DFT results

formula; space group; system; method; result; lab value
monoclinic ordered Hf₀.₇₅Ti₀.₂₅O₂; C2/m; on the lattice of Hf3ZrO8; DFT (r2SCAN); theoretical smallest direct gap 2.761 eV; -
Ga2Te3; I41md; on the lattice of In2Te3; hybrid DFT (HSE06); theoretical smallest direct gap 1.628 eV; -
monoclinic CsKLi₂ZrTe₄; P2; on the lattice of CsKLi2ZrSe4; hybrid DFT (HSE06); theoretical smallest direct gap 2.149 eV; -
trigonal zinc orthotitanate; P-3m1; -; evGW0@r²SCAN; theoretical smallest direct gap 5.031 eV; Zn2TiO4 (cubic inverse spinel, Fd-3m): optical gap = 3.56 eV (direct Tauc plot, phase assigned within multiphase powder, diffuse reflectance Tauc plot)
wurtzite GaN; P63mc; -; DFT-PBEsol; theoretical smallest direct gap 1.901 eV; band gap = 3.4 eV (wurtzite, at Γ)
GaAl3P2As2; Amm2; at 2 GPa; revM06; theoretical smallest direct gap 3.426 eV; -
trigonal Li₂HfN₂ (lithium hafnium nitride); P-3m1; -; GW (G₀W₀@PBE); theoretical smallest direct gap 3.700 eV; -
tetragonal Na₂CuSbS₄; I-42m; -; evGW0@r²SCAN; theoretical smallest direct gap 1.715 eV; -
monoclinic InSbV₂O₈; P2; on the lattice of BiSbV2O8; hybrid DFT (HSE06); theoretical smallest direct gap 3.760 eV; -
SnSi3; P3m1; +1.5% biaxial strain in the (0001) plane; B1WC; theoretical smallest direct gap 0.661 eV; -
Mg3NSb; Pm-3m; at 5 GPa; GLLB-SC; theoretical smallest direct gap 2.177 eV; Mg3NSb (Pm-3m): smallest direct gap = 1.3 eV (film, 295 K, optical absorption onset)
rhombohedral Mg₂Pb₂SnS₅ (magnesium lead tin sulfide); R3m; -1.2% uniaxial strain along [0001]; hybrid DFT (HSE06); "theoretical smallest direct gap 1.148 eV; energy relative to the unstrained cell 0.815 meV/atom; uniaxial stress, positive in tension -0.955 GPa"; -
orthorhombic ScGaAl₂N₄ (scandium gallium aluminum nitride); Pmm2; -; hybrid DFT (HSE06); theoretical smallest direct gap 3.827 eV; -
orthorhombic MgCd₂HgTe₄ (magnesium cadmium mercury telluride); Amm2; -; hybrid DFT (HSE06); theoretical smallest direct gap 1.215 eV; -
tetragonal silver tungsten sulfide; I-42m; +1% uniaxial strain along [100]; DD-RSH-CAM; theoretical smallest direct gap 3.007 eV; -
rocksalt aluminum nitride; -; -1% biaxial strain in the (110) plane; B1WC; theoretical smallest direct gap 7.387 eV; AlN (F-43m): smallest direct gap = 5.93 eV (film, spectroscopic ellipsometry)